r²SCAN+rVV10 run on zirconium trisulfide [P2₁/m, #11] finished: hole effective mass along b = 0.46 m_e, m_h* (∥ a) = 1.8 m_e, hole effective mass m_h* normal to the (001) plane = 3.6 m_e; vs measured: hole mass = 0.87 m_e (along b, nano-ARPES)
r²SCAN+U run on CrIn₃O₆ [R-3, #148] finished: ab-plane hole mass = 15 m_e, hole effective mass along the c axis = 12 m_e
r²SCAN run on AgF₄NaZn [Imma, #74] finished: hole effective mass along the c axis = 4.2 m_e, m_h* (∥ a) = 5.2 m_e, hole effective mass along b = 38 m_e
r²SCAN run on Ni₅Sb₅Ta₃ [C2, #5] finished: hole effective mass along b = 0.72 m_e, valence-band hole effective mass at an angle of 18° to c = 1.2 m_e, m_h at 18° to the (100) plane normal = 4.9 m_e
r²SCAN run on Gd2Zn(SO4)2(TeO3)2 [P-1] finished: m_h* (3° from a) = 1.9 m_e, valence-band hole effective mass at an angle of 15° to c = 35 m_e, m_h* (2° from b*) = 49 m_e
r²SCAN run on CuGeS₇Y₃ [P6₃, #173] finished: ab-plane hole mass = 0.98 m_e, hole effective mass along the c axis = 3.5 m_e
r²SCAN+rVV10 run on Br₅CsLiPu [C2/c, #15] finished: hole effective mass along the c axis = 15 m_e
r²SCAN+rVV10 run on Ag₂Bi₂NpS₆ [C2/m, #12] finished: m_h* at 4° from [10−1] = 0.27 m_e, hole effective mass along b = 0.80 m_e, m_h* at 9° from [101] = 2.6 m_e
r²SCAN run on BiLi₂S₄Y [P2/m, #10] finished: valence-band hole effective mass at an angle of 15° to c = 0.22 m_e, m_h at 15° to the (100) plane normal = 0.83 m_e, hole effective mass along b = 1.1 m_e
r²SCAN+rVV10 run on Cs2PbS2 [P21/c] finished: valence-band hole effective mass at an angle of 6° to c = 2.7 m_e, hole effective mass along b = 3.0 m_e, m_h at 6° to the (100) plane normal = 4.5 m_e
r²SCAN+rVV10 run on C₁₇H₁₇FO₂ [P-1, #2] finished: m_h* (∥ a) = 1.9 m_e
r²SCAN run on BH₅K₂ [Imm2, #44] finished: hole effective mass along the c axis = 3.0 m_e, hole effective mass along b = 3.4 m_e, m_h* (∥ a) = 5.0 m_e